AuInSn (space group F-43m, No. 216), (110) facet, 4.7 Å film by r2SCAN+SOC (remark: doubtful: it includes the strain energy of another functional's geometry) -> γ_surf 0.62 J/m^2
Hf3CoGe2 (space group Pnma, No. 62) by PBEsol -> θ_D from the mean sound velocity 314.5 K
HP-clinoenstatite MgSiO3, Pb incorporated on the Si sublattice (Pb_{Si}), 1 in 8 by HSE06 -> lattice constant a 9.596 Å, lattice constant b 8.947 Å, cell length c 5.101 Å, mean dopant-site bond length (CN = 4) 2.026 Å, per-atom volume change ΔV/V_0 4.520 %
Be3HgTe3S (space group R3m, No. 160) by r2SCAN -> enthalpy of formation -0.42 eV/atom
Y3AgCu2 (space group P4/mmm, No. 123) by r2SCAN -> enthalpy of formation -0.28 eV/atom
LiScTi2O6 (space group Pmc2_1, No. 26), neutral antisite Ti on the Sc sublattice (Ti_{Sc}), 40-atom cell by r2SCAN -> total magnetization of the cell 1 μ_B, largest local spin magnetic moment μ_spin 0.681 μ_B
CoNiCu4 (space group Cm, No. 8) by HSE06 -> electronic density of states near the Fermi level (within about 0.2 eV) 0.215 states/eV per atom, DOS spin polarization near E_F 5.60 %, largest local spin magnetic moment μ_spin 2.185 μ_B
SrAg3Al2 (space group Cmcm, No. 63), neutral N at an interstitial site (N_{i}), 24-atom cell, from the pure elements by PBEsol -> energy of formation -0.39 eV
Ti2NbIn (space group P4/mmm, No. 123) by rev-vdW-DF2 -> electronic density of states near the Fermi level (within about 0.4 eV) 1.085 states/eV per atom
W4Pt5Cu (space group P4/mmm, No. 123), (101) facet, 10.8 Å film by HISS -> workfunction 4.83 eV
HfSnS3Te (space group Cm, No. 8) by r2SCAN+D3(BJ)-ATM -> electronic density of states near the Fermi level (within about 0.4 eV) 0.075 states/eV per atom
MoRu2, thin film exposing the (0001) face, about 13 Å thick, with Co for the outermost Ru by LDA -> electronic density of states near the Fermi level (within about 0.2 eV) 1.254 states/eV per atom, DOS spin polarization near E_F -5.64 %, largest local spin magnetic moment μ_spin 0.361 μ_B
RuCoNiAl (space group I-4m2), neutral Ni-on-Ru antisite, 32-atom cell by PBEsol -> electronic density of states near the Fermi level (within about 0.4 eV) 1.176 states/eV per atom, DOS spin polarization near E_F -24.41 %, total magnetization of the cell 18.49 μ_B, largest local spin magnetic moment μ_spin 1.409 μ_B
Sr2Sb2Te, (101) film, about 12 Å thick (on the ordered crystal's own axes), with As for the outermost Sb by HSEsol+SOC -> ionization potential 2.76 eV
Ba5O4 (space group I4/m, No. 87), (101) facet, 9.3 Å film by r2SCAN -> EA 2.38 eV
sudovikovite (PtSe2) by r2SCAN+D3(BJ) -> lattice constant a 3.729 Å, cell length c 5.237 Å [measured: a = 3.724, c = 5.062 Å (trigonal, C6)]
Lu2Ge2O7 (space group C2/m, No. 12), neutral Lu vacancy (V_{Lu}), 33-atom cell by BLYP -> total magnetization of the cell 3 μ_B, largest local spin magnetic moment μ_spin 0.490 μ_B
Ga2PAs, (110) film, about 10 Å thick, with Sb for the outermost As by PBEsol -> average distance from each atom to its closest neighbor 2.378 Å, thickness excluding van der Waals radii 10.12 Å, substituent–host nearest-neighbor distance in the film 2.577 Å
YZrGe (space group I4/mmm, No. 139) by PBEsol (remark: without LO-TO splitting) -> top zone-centre optical mode 211 cm⁻¹
InSnSe3 (space group P-1, No. 2), (001) facet, 14.4 Å film by PBEsol -> workfunction 5.15 eV
fcc Co, substitutional Rh dopant (Rh_{Co}), 1 in 27 by PBEsol -> electronic density of states near the Fermi level (within about 0.4 eV) 1.142 states/eV per atom, DOS spin polarization near E_F -58.66 %, total magnetization of the cell 43.72 μ_B, largest local spin magnetic moment μ_spin 1.723 μ_B
CaPb2Br6, free-standing 2D crystal by WC -> theoretical largest E_g near the Fermi energy 3.117 eV, theoretical gap between the highest occupied and lowest unoccupied levels 3.117 eV
ZrTiGe4O12 (space group C2, No. 5) by PBEsol+DMFT -> largest local d moment surviving at long times in the paramagnet 0.040 μ_B, largest instantaneous d-shell moment m_inst 1.169 μ_B
MoPt3Pd3 (space group P6_3/m, No. 176) by PBEsol -> enthalpy of formation -0.21 eV/atom
Y2BiO2 (space group I4/mmm, No. 139), Cl incorporated on the O sublattice (Cl_{O}), 1 in 10 by LDA (remark: doubtful: it includes the strain energy of another functional's geometry) -> ΔE_sub 4.27 eV
Ti6NbMoC4 (space group R3m, No. 160), neutral Ti vacancy (V_{Ti}) (site 1 of 2), 24-atom cell by PBEsol -> electronic density of states near the Fermi level (within about 0.4 eV) 0.648 states/eV per atom
NaMnCl3 (space group R-3, No. 148) by HSE06 -> lattice constant a 6.628 Å, cell length c 18.74 Å, mass density 2.575 g cm⁻³, average distance from each atom to its closest neighbor 2.575 Å, minimum interatomic distance 2.530 Å [measured: a = 6.591, c = 18.627 Å (diffraction), density 2.62 g/cm³ (ilmenite type, 293 K, immersion in toluene)]
CuSbF6 (space group Fm-3m), Ge substituting for Sb, 1 in 4 by HSE06 -> electronic density of states near the Fermi level (within about 0.4 eV) 0.108 states/eV per atom, DOS spin polarization near E_F -97.31 %, total magnetization of the cell 1 μ_B, largest local spin magnetic moment μ_spin 0.350 μ_B
Ba4GaO (space group Pmn2_1, No. 31) by HSE12s -> electronic density of states near the Fermi level (within about 0.4 eV) 0.792 states/eV per atom
Ti4NiGaN2 (space group P-6m2, No. 187), (11-20) facet, 7.4 Å film by r2SCAN -> workfunction 3.22 eV
Zr4FeAg (space group P4/mcc, No. 124) by r2SCAN -> lattice constant a 6.545 Å, cell length c 5.637 Å, mass density 7.269 g cm⁻³, average distance from each atom to its closest neighbor 2.687 Å, minimum interatomic distance 2.660 Å
Fe2Ni5 (space group C2/m, No. 12), (100) facet, 10.0 Å film by PBEsol -> net magnetic moment μ 1.24 μB/atom